DFT results

crystal, symmetry, case, functional, volume [Å³/atom], experiment
UBe, Cmcm, -, r²SCAN, 15.3, -
Cs₂NaAlBi₂, Ibam, -, GGA-PBE, 40.9, -
LuFe₄P₂, P4₂/mnm, -, r²SCAN, 13.5, -
AlSeBr, P3m1, -, r2SCAN+D4, 27.6, -
Zr2Ta2B15, P-6m2, -, r²SCAN, 8.7, -
LiSrGaN2, P21/c, -, HSEsol, 12.7, LiSrGaN2 (C2/m): volume = 13.00 Å³/atom (diffraction)
LaAu5Sb2, R3, -, r²SCAN, 22.7, -
RbNiF3, P63/mmc, -, r2SCAN+U, 14.5, -
NaCrS₂, Fd-3m, -, GGA-PBE, 17.8, "NaCrS2 (R-3m): volume = 17.77 Å³/atom (300 K, diffraction)"
MgRhSi, Pnma, -, r²SCAN, 15.3, -
W₁₀Os₂C₇, R-3m, -, r²SCAN, 11.7, -
KLiCdS₂, R3m, -, r2SCAN+rVV10, 22.9, -
LaOsSi₃, I4mm, -, GGA-PBE, 18.5, -
Ir₂O₂(BO₃), C2/c, -, GGA-PBEsol, 9.6, -
LiPt₃O₄, Pm-3n, -, GGA-PBE, 11.7, -
K₂CuSe₂, Pmm2, NSP calculation, r²SCAN, 28.4, -
Mo₂Si₂N₅, P6₃/mmc, -, r²SCAN, 10.4, -
Li₂C₂O₄, P2₁/c, -, r²SCAN, 9.6, -
La2Fe3Co3Ge2, P-4m2, -, r²SCAN, 17.0, -
MgMnO3, R-3, -, r²SCAN, 9.6, -
TaMoB₂, Amm2, -, r²SCAN, 10.8, -
LaAuO₂, R-3m, -, r²SCAN, 19.4, -
AgTcO(PO₄), Pna2₁, -, r²SCAN, 12.6, -
Ca₄Sb₃, I-43d, -, r2SCAN+rVV10, 29.9, -
Ta₅C₂S₄, P3m1, -, GGA-PBE, 17.9, -
YRh₂Pb, Fm-3m, -, GGA-PBEsol, 18.3, -
KGaGe, P-6m2, -, r²SCAN, 27.9, -
KSr₃SnCl₃, Pm-3m, -, HSEsol, 32.2, -
cubic Na₃Sb, -, -, r²SCAN, 26.0, Na3Sb (P63/mmc): volume = 29.48 Å³/atom (diffraction)
CaFeMo₂O₈, P2/c, -, r2SCAN+U, 11.8, -
Th₂Ru₉B₆, P6/mmm, NSP calculation, r²SCAN, 13.8, -
Tl₃SbSe₃, R3m, -, optB86b-vdW, 30.3, -